DFT results

r²SCAN+D3(BJ) predicts that TiLi2F6 (space group P-31m, #162) ([0001]–[1-100] shear strain: +3.38%) (remark: without LO-TO splitting) has a highest Γ-point phonon frequency of 612 1/cm.

DFT-PBEsol predicts that Al2CuPt3Y2 (space group P3m1, #156) has a D(E) averaged from about 0.2 eV below to about 0.2 eV above EF of 0.524 states/eV per atom, a shear modulus (VRH average) of 49.54 GPa, an aggregate Young's modulus Y (VRH) of 131.5 GPa, an elastic tensor component C11 of 208.1 GPa, an elastic tensor component C12 of 116.2 GPa and an elastic tensor component C13 of 83.49 GPa.

PET-OMat-S+D3(BJ) (machine-learned potential) predicts that Sb2Se2Te (space group R3m, #160) (-1% [0001] uniaxial strain) has a volume per atom of 27.9 A^3/atom. In the lab, unstrained Sb2Se2Te (R3m) shows a volume of 28.79 Å³/atom (diffraction).

WC gives AlAgGeSe4 (space group I-4, #82) a hole conductivity effective mass (directional harmonic mean) of 0.283 m_0.

SevenNet-0+D3(BJ) (machine-learned potential) gives double perovskite Sr2AlTaO6 (space group Fm-3m) (remark: without LO-TO splitting) a highest Γ-point phonon frequency of 867 1/cm.

DFT-r2SCAN predicts that CaGaAlSe2S2 (space group P21) (-0.8% biaxial strain in the (010) plane) (remark: doubtful: two programs disagree under PBEsol) has a calculated Eg (direct) of 1.747 eV.

DFT-PBEsol gives Pt5ScS (space group P4/mmm, #123) a ρ of 16.02 g cm⁻³, a mean nearest-neighbour distance of 2.574 Å, a lattice parameter a of 3.959 Å, a unit-cell parameter c of 6.959 Å and a mean first-shell distance ⟨R⟩ for the Pt site of 2.673 Å.

DFT-r2SCAN predicts that SnGeSiO6 (space group P312, #149) (-3% (0001) biaxial strain) has a lattice parameter a of 4.619 Å, a unit-cell parameter c of 4.506 Å, a ρ of 6.291 g cm⁻³, a mean nearest-neighbour distance of 1.803 Å, a minimum first-shell coordination distance d_min of Sn of 2.061 Å and a maximum first-shell bond length around tin of 2.061 Å.

MACE-MPA-0 (machine-learned potential) gives PtRu (space group P4/mmm, #123) ([100]–[001] shear strain: +1.8%) (remark: without LO-TO splitting) a highest Γ-point phonon frequency of 165 1/cm.

DFT-PBEsol predicts that Mg2B (space group R-3m, #166) has an electrical resistivity at 300 K of 6.8 micro-ohm cm.

r²SCAN+SOC predicts that Pt3Ti5 (space group Cmmm, #65) has a formation enthalpy of -0.77 eV/atom.

DFT-PBEsol gives CdZnSSe (space group Pm) (remark: doubtful) an average high-frequency dielectric constant of 6.881 and a long-wavelength refractive index n∞ averaged over polarisation directions of 2.623.